AlAs (aluminum arsenide)
functional: GFN1-xTB (tight binding)
volume per atom: 21.7 Å^3/atom
observed: volume = 22.67 Å³/atom (diffraction)

In2NP (R3m)
functional: GGA-PBE
volume per atom: 21.0 Å^3/atom

P (phosphorus), two-dimensional crystal, under an in-plane biaxial strain of +1.6%
functional: revPBE
remark: without LO-TO splitting
highest-frequency Γ mode without LO–TO splitting: 443 cm^-1

monoclinic Be1 Li1 N1 (P2₁/c)
functional: r2SCAN+D4
volume per atom: 8.3 Å^3/atom
observed: volume = 8.58 Å³/atom (diffraction)

orthorhombic K1 Lu1 O6 Sn2 (Amm2), under an applied pressure of 1.5 GPa
functional: AM05
computed min. direct gap: 1.606 eV

CsCl-type HfIr
functional: LAK
remark: doubtful
DOS near EF (about ±0.2 eV): 0.944 states/eV per atom
avg. Fermi velocity vF: 5.313 10⁵ m/s

orthorhombic Ba4 O10 Ti3 (Cmce), -2.4% uniaxial deformation along [010]
functional: rigid-ion Morse (force field)
volume per atom: 13.7 Å^3/atom

rhombohedral Co1 Ga2 Mn3 V2 (R3m)
functional: revTPSS
remark: doubtful
magnetization M: 0.24 Bohr magnetons per atom

orthorhombic Hf1 S4 Sn1 (Imma), biaxially strained by -1.5% in the (010) plane
functional: PBE0@PBE
computed band gap Eg: 1.52 eV

TaNbCo4 (F-43m), spins ferromagnetic
functional: GGA-PBEsol
DOS near EF (about ±0.2 eV): 1.501 states/eV per atom
spin polarization near the Fermi level: -5.71 %

B2AsSb (P-4m2)
functional: MACE-MPA-0 (machine-learned potential)
Voigt–Reuss–Hill shear modulus: 56.08 GPa
Young's modulus (Voigt–Reuss–Hill average): 147.0 GPa
elastic constant C11: 204.2 GPa
elastic constant C12: 69.43 GPa
elastic constant C13: 105.4 GPa
elastic constant C33: 195.8 GPa

orthorhombic Ag1 Gd1 Pt2 Zn2 (Imm2), biaxially strained by +2.4% in the (001) plane
functional: GGA-PBE
volume per atom: 18.1 Å^3/atom

orthorhombic Al3 As2 P1 (Cmc2₁)
functional: GGA-PBEsol
wavenumber of the lowest-lying optical phonon at the Brillouin zone centre (negative if imaginary): 74.16 cm^-1
direction-averaged optical dielectric constant: 9.157
static refractive index n(0) averaged over directions: 3.026

B20 ruthenium monosilicide, biaxially strained by +0.75% in the (001) plane
functional: GGA-PBEsol
computed min. direct gap: 0.313 eV
observed: unstrained RuSi (P213): band gap = 0.26 eV (electrical transport)

cubic Ag1 Au1 Cl6 Cs2 (Fm3̄m)
functional: PET-OMat-S (machine-learned potential)
volume per atom: 28.3 Å^3/atom
observed: volume = 28.53 Å³/atom (diffraction)

tetragonal Mo4 N4 Ta3 W1 (P4mm), biaxially strained by +1.5% in the (001) plane
functional: DFT-LDA
DOS near EF (about ±0.4 eV): 0.316 states/eV per atom

hexagonal As1 Ca3 Li3 P1 Sb1 (P6̄)
functional: DFT-LDA
remark: doubtful: it includes the strain energy of another functional's geometry
heat of formation: -1.11 eV per atom

orthorhombic Ca1 Eu1 Ge1 (Pnma)
functional: PBE+U
heat of formation: -0.61 eV per atom

monoclinic ordered In₀.₅Ga₀.₅AlO₃ (Cm), biaxially strained by -1% in the (001) plane
functional: HSE06@PBE
computed min. direct gap: 4.563 eV

β-WB (Cmcm)
functional: r²SCAN
volume per atom: 10.4 Å^3/atom
observed: WB (I41/amd): volume = 10.27 Å³/atom (diffraction)

S6 Sn1 Ti1 Zr1, two-dimensional crystal
functional: GGA-PBEsol
directionally averaged hole effective mass (harmonic mean): 0.393 m₀

rhombohedral Ca1 Fe2 Hf1 O6 (R32), under an applied pressure of 1.5 GPa
functional: SevenNet-0 (machine-learned potential)
volume per atom: 11.3 Å^3/atom

ZnSnO2 (I4mm)
functional: PBE+D3(BJ)
heat of formation: -1.33 eV per atom

orthorhombic ordered Ge₀.₅Si₀.₅O₂ (Cmmm), -1.6% uniaxial deformation along [100]
functional: HSE06@PBE
computed min. direct gap: 5.138 eV

monoclinic Bi2 O8 Ti1 W1 (C2), +1.2% uniaxial deformation along [010]
functional: GGA-PBE
computed min. direct gap: 2.213 eV

monoclinic ordered Sn₀.₁₂₅Si₀.₈₇₅C (Cm), +1.5% [001]/[010] shear strain
functional: GGA-PBEsol
directionally averaged hole effective mass (harmonic mean): 0.688 m₀
strain energy per atom: 1.277 meV/atom
tangential stress: 2.493 GPa

1T-hafnium diselenide (P3̄m1)
functional: optB88-vdW
remark: without LO-TO splitting
highest-frequency Γ mode without LO–TO splitting: 214 cm^-1

rhombohedral Li2 Os1 Se6 Ta1 (R3)
functional: DFT-LDA
remark: doubtful: it includes the strain energy of another functional's geometry
heat of formation: -0.51 eV per atom

tetragonal Cd1 Pb1 S2 (P4̄m2), lattice fixed to that of CdHgS₂
functional: MACE-MPA-0 (machine-learned potential)
remark: without LO-TO splitting
highest-frequency Γ mode without LO–TO splitting: 283 cm^-1

In2ClI (Amm2), +2.4% biaxial strain in the (001) plane
functional: LDA (VWN)
CBM effective mass: 0.27 m₀

RuPdGe (P4/nmm), +3% biaxial strain in the (001) plane, other dimensions held
functional: PET-OMat-S (machine-learned potential)
strain energy per atom: 25.03 meV/atom
half-trace of the in-plane stress tensor (compression negative): 7.888 GPa

hexagonal ordered Sn₀.₅Si₀.₅O₂ (P6₃mc)
functional: PBE0+D3(BJ)-ATM
computed band gap Eg: 5.69 eV